We ran DFT-HSE06 on orthorhombic Mo2C (Pbcn) and found that its mean atomic volume is 12.2 Å3/atom.
We ran OFR2 on full-Heusler SnHfRu2 and found that its mean atomic volume is 16.2 Å3/atom.
We ran revTPSS on AlB2-type ZrB2 (P6/mmm) and found that its mean atomic volume is 10.1 Å3/atom. When it is measured, the volume is 10.18 Å³/atom (diffraction).
We ran DFT-r2SCAN on rutile FeF2 (P42/mnm) and found that its mean atomic volume is 12.1 Å3/atom. Measurements on FeF2 (P42/mnm) find a volume of 12.17 Å³/atom (diffraction).
When cubic perovskite TlMnCl3 (Pm-3m) is calculated with rVV10, the mean atomic volume is 24.9 Å3/atom.
We ran r²SCAN+D4 on Pd2HfGa (Fm-3m) and found that its mean atomic volume is 16.1 Å3/atom.
When monoclinic Sm2O3 (C2/m) is calculated with DFT-PBE, the mean atomic volume is 15.2 Å3/atom. Experimentally, Sm2O3 (C2/m) has a volume of 14.97 Å³/atom (diffraction).
When TmPt3 (Pm-3m) is calculated with AM05, the mean atomic volume is 16.3 Å3/atom. Experiment gives it a volume of 16.48 Å³/atom (diffraction).
When GaNb4S8 (F-43m) is calculated with DFT-r2SCAN, the mean atomic volume is 19.4 Å3/atom. Measurements on it find a volume of 19.15 Å³/atom (50 K, diffraction).
We ran LAK on orthorhombic ErSi (Cmcm) and found that its mean atomic volume is 21.1 Å3/atom. In the lab, ErSi (Cmcm) shows a volume of 20.49 Å³/atom (diffraction).
We ran r²SCAN+D3 on BaB6 (Pm-3m) and found that its mean atomic volume is 11.0 Å3/atom. In the lab, it shows a volume of 11.11 Å³/atom (diffraction).
When hexagonal Pb3Sc5 (P63/mcm) is calculated with DFT-PBEsol, the mean atomic volume is 23.6 Å3/atom. Measurements on it find a volume of 23.90 Å³/atom (diffraction).
When hexagonal Mn5Si3 (P63/mcm) is calculated with r²SCAN+D4, the mean atomic volume is 12.5 Å3/atom. Experimentally, it has a volume of 12.38 Å³/atom (diffraction).
When B2 NiAl (Pm-3m) is calculated with DFT-r2SCAN, the mean atomic volume is 11.8 Å3/atom. Experimentally, it has a volume of 11.96 Å³/atom (diffraction).
When monoclinic Ga2BaSi2O8 (C2/c) is calculated with r²SCAN+rVV10, the mean atomic volume is 14.6 Å3/atom. Experiment gives it a volume of 14.71 Å³/atom (diffraction).
When cubic Os2KO6 (Fd-3m) is calculated with optB88-vdW, the mean atomic volume is 14.6 Å3/atom. Experiment gives it a volume of 14.25 Å³/atom (diffraction).